[PBEsol] Li2CuSn (space group F-43m) (remark: without LO-TO splitting): ω_max(Γ) = 394 cm^-1
[PBEsol] wurtzite GaAs (space group P63mc): wavenumber of the lowest-lying optical phonon at the Brillouin zone centre (negative if imaginary) = 56.12 cm^-1, average lattice thermal conductivity at room temperature = 32.45 W/(m·K), κ_L perpendicular to c at room temperature = 32.63 W/(m·K), c-axis lattice thermal conductivity at room temperature = 32.08 W/(m·K), average κ_L at room temperature (isotopically pure) = 33.02 W/(m·K) [experiment: GaAs (F-43m): thermal conductivity = 46 W/(m K) (typical value), thermal conductivity = 0.46 W/(cm K) (300 K); GaAs (zincblende, F-43m): thermal conductivity = 44 W/(m K) (298 K)]
[RPBE+D3] CsAu (space group Pm3̄m, cubic): m_e* = 0.31 mₑ
[MACE-MPA-0 (machine-learned potential)] cubic V₃Si: atomic volume = 13 Å3/atom [experiment: volume = 13.03 Å³/atom (diffraction)]